DFT-r2SCAN predicts that K2AlH5 (potassium aluminum hydride) (#123) has a bulk elastic modulus of 22 GPa.

SevenNet-0 (machine-learned potential) predicts that Pr2CuN3 (Immm) (remark: without LO-TO splitting) has a highest Γ-point phonon frequency of 560 1/cm.

DFT-HSE06 gives ZnSe (P42/mnm) (-1.5% biaxial strain in the (100) plane) an atomic volume of 24.1 A^3/atom. As measured, unstrained ZnSe (F-43m) has a volume of 22.55 Å³/atom (diffraction).

DFT-PBEsol gives the Ta-Fe-Co compound TaFeCo4 (#216) an atomic volume of 11.6 A^3/atom.

rev-vdW-DF2 predicts that ZrTeSe4 (C2/m) (+1.5% biaxial strain in the (100) plane) has an atomic volume of 27.0 A^3/atom.

HSE06+D3 predicts that CO2 (#166) has a mass density of 1.578 g/cm3 and a mean distance to the closest neighbouring atom of 1.163 Å. Measurements on CO2 (solid, Pa-3) find a density of 1.6 g/cm³ (solid CO2, low temperature).

optB88-vdW predicts that SrBiO3 (strontium bismuth oxide) (#14) has an average electron effective mass of 0.39 m_e.

MACE-MPA-0 (machine-learned potential) predicts that the Ba-Zn-Pb compound BaZnPb2 (#139) (uniaxial [110] strain of +1.5%, laterally clamped) has a strain energy of 0.976 meV per atom and a σ (uniaxial, tension positive) of 0.654 GPa.

rev-vdW-DF2 predicts that WSn3S3Se5 (#6) has a N(E) within ~0.4 eV of EF of 0.313 states/eV per atom.

PET-OMat-S (machine-learned potential) gives LaMnC2 (lanthanum manganese carbide) (#76) a bulk elastic modulus of 138 GPa.

rSCAN predicts that the Ru-Co-Ni compound RuCo2Ni (#8) (shear strain of +2.25% between the [100] and [010] directions) has a calculated band-gap energy of 0.00 eV.

HSE06+D3 gives C3H9ClSi (#11) an atomic volume of 11.2 A^3/atom. In the lab, it shows a volume of 11.72 Å³/atom (157 K, diffraction).